DFT results

## C8H10N2 in P2_1/c, no. 14, at 2 GPa
r2SCAN+D3(BJ) results
volume: 7.7 Å3/atom
expt.: C8H10N2 (P21/c) at ambient pressure: volume 9.35 Å³/atom (295 K, diffraction)

## CrB-type vanadium monoboride in Cmcm, no. 63
AM05 results
electronic density of states near the Fermi level (within about 0.2 eV): 0.307 states/eV per atom
mean magnitude of the group velocity on the Fermi surface: 4.023 10⁵ m/s

## MoPd in Pmma, no. 51, (100) in-plane biaxial strain of +4.5%, no out-of-plane cell relaxation
OFR2 results
calculated bandgap: 0.00 eV

## HfS3 in P21/m, +3% uniaxial strain along [100], other dimensions held
r2SCAN+D3(BJ) results
directionally averaged hole effective mass (harmonic mean): 0.810 m0
energy relative to the unstrained structure: 5.805 meV atom⁻¹
axial stress under uniaxial loading (tensile positive): 3.027 GPa

## silicon in C2/m, no. 12, (010) in-plane biaxial strain of +3.6%, no out-of-plane cell relaxation
DFT-HSE06 results
calculated minimum direct band gap: 1.606 eV
directionally averaged hole effective mass (harmonic mean): 0.262 m0
energy relative to the unstrained structure: 35.59 meV atom⁻¹
direction-averaged in-plane stress σip (positive for tension): 7.027 GPa
expt.: unstrained Si (diamond, Fd-3m): smallest direct gap 3.4 eV (approximate); unstrained Si (phase not stated): hole mass 0.16 m_e (lowest hole mass)

## CuAsSe in P2_1/m, no. 11, with the lattice vectors of AgAsSe
DFT-HSE06 results
calculated bandgap: 0.00 eV

## CdSn3O4 in I4mm, no. 107
HSE06+D3 results
unit cell dimension a: 5.377 Å
lattice parameter c: 9.278 Å
ρ_calc: 6.592 g/cm^3
mean NN distance: 2.187 Å
min. Cd–1NN distance: 2.257 Å
distance from Cd to its farthest first-shell neighbor: 2.257 Å

## In7PAs4Sb2 in R3m, no. 160
DFT-PBEsol results
volume: 29.5 Å3/atom

## RuPt2NiAl4 in Cmmm, no. 65, under biaxial strain of -2% in the (010) plane
DFT-r2SCAN results
electronic density of states near the Fermi level (within about 0.2 eV): 0.260 states/eV per atom
energy relative to the unstrained structure: 7.630 meV atom⁻¹
direction-averaged in-plane stress σip (positive for tension): -5.015 GPa

## cubic barium zirconate, under biaxial strain of -3% in the (110) plane
HISS results
calculated minimum direct band gap: 5.598 eV
directionally averaged hole effective mass (harmonic mean): 1.168 m0
expt.: unstrained BaZrO3 (cubic perovskite, Pm-3m): smallest direct gap 4.86 eV (UV-visible transmittance)

## C2BrNO in P-1, on the lattice of C2ClNO
HSE06+D3 results
calculated minimum direct band gap: 4.308 eV

## Cu2SnO4 in C2/m, no. 12
DFT-r2SCAN results
heat of formation: -1.11 eV per atom